First-principles data

[HSE06@PBE] CdTe, (110)-oriented film, ≈9-Å-thick layer: ionization energy = 5.68 eV
[r2SCAN+rVV10] Cu2O(1 1 1) surface (Pn-3m), d_slab = 12.5 Å: ionization energy = 4.92 eV; vs lab value: ionisation energy = 5.78 eV ((111) face, 90 K, 6 eV laser photoemission)
[rSCAN] ordered InSe0.5S0.5 (P-3m1), nanosheet, number of layers: 1 (remark: doubtful): ionization energy = 6.45 eV
[r2SCAN meta-GGA] Bi2O2Te(1 0 1) surface (I4/mmm), d_slab = 3.8 Å: ionization energy = 4.68 eV
[revTPSS] ZnSe, (110) film, about 8 Å thick: ionization energy = 5.74 eV
[DFT (PBE)] vacancy-ordered double perovskite Cs2SnCl6(1 1 1) surface, d_slab = 18.6 Å: ionization energy = 6.85 eV
[r2SCAN meta-GGA] ordered W0.5Mo0.5O3 (Pm), nanosheet, 2-layer slab (remark: doubtful): ionization energy = 7.98 eV
[r2SCAN meta-GGA] GeC, C_Ge (q = 0) in a sheet, 32 atoms/cell: ionization energy = 4.99 eV
[r2SCAN meta-GGA] BP, (110)-oriented film, ≈8-Å-thick layer: ionization energy = 5.85 eV
[DFT (PBE)] Cd2V2O7(1 1 0) surface (C2/m), d_slab = 11.1 Å: ionization energy = 7.22 eV
[DFT (PBEsol)] InAl4P2As3 (R3m), (11-20) surface, 8.0 Å film: ionization energy = 5.41 eV
[DFT (PBE)] ordered Sr0.5Ca0.5CuSb(11-20) surface (P-3m1), d_slab = 6.8 Å: ionization energy = 3.96 eV